K3RbCdP2 (R3m); rSCAN; atomic volume 37 Å³ per atom
La2Ni4InSi3 (P-4m2); BEEF-vdW; atomic volume 18 Å³ per atom
α-tetrathiafulvalene (C6H4S4) (P2_1/c), at p = 0.5 GPa; PET-MAD-S 1.6+D3(BJ) (machine-learned potential); atomic volume 13 Å³ per atom; vs experimental value: C6H4S4 (P21/c) at ambient pressure: volume = 14.38 Å³/atom (290 K, diffraction)
Sr2CuO2Cl2 (strontium copper oxychloride) (I4/mmm), +3% [110] uniaxial strain; DFT-r2SCAN; atomic volume 18 Å³ per atom; vs experimental value: unstrained Sr2CuO2Cl2 (I4/mmm): volume = 17.63 Å³/atom (diffraction)